K5AuO2Se in P4/mmm
functional: BLYP
remark: without LO-TO splitting
highest phonon wavenumber at q = 0 (without LO–TO splitting): 543 cm⁻¹

Al2In2N2PAs in Pmm2, -1% biaxial strain in the (100) plane
functional: DFT-PBEsol
remark: without LO-TO splitting
highest phonon wavenumber at q = 0 (without LO–TO splitting): 614 cm⁻¹

monoclinic GaAlB₂N₄ in Pm
functional: DFT-PBEsol
longitudinal acoustic velocity (polycrystalline average): 10.61 km/s
polycrystalline transverse sound velocity: 6.277 km/s
Debye temperature (elastic): 1027 K

monoclinic Mg₄HgZnO₆ (magnesium mercury zinc oxide) in C2/m
functional: CAM-B3LYP
theoretical lowest direct bandgap: 6.159 eV

Rb3CuI2 in Immm, +1% biaxial strain in the (001) plane
functional: DFT-PBEsol
remark: without LO-TO splitting
highest phonon wavenumber at q = 0 (without LO–TO splitting): 79 cm⁻¹

cubic Ta₃Sb (tantalum antimonide) in Pm3̄m
functional: PET-OMat-S (machine-learned potential)
atomic volume: 18.8 Å^3/atom
lab value: Ta3Sb (Pm-3n): volume 18.24 Å³/atom (diffraction)

trigonal HfSnSe₂Te₂ in P3̄m1
functional: rev-vdW-DF2
bulk modulus B0: 31 GPa

cubic intermetallic ZrCoCuZn in F4̄3m
functional: DFT-PBEsol
near-Fermi-level density of states (DOS, window half-width ≈ 0.2 eV): 0.828 states/eV per atom
average band velocity magnitude at EF: 3.258 10⁵ m/s
spin polarization around the Fermi energy: 2.71 %
G_Hill: 34.94 GPa
Hill Young's modulus EH: 97.41 GPa
elastic stiffness coefficient c11: 181.1 GPa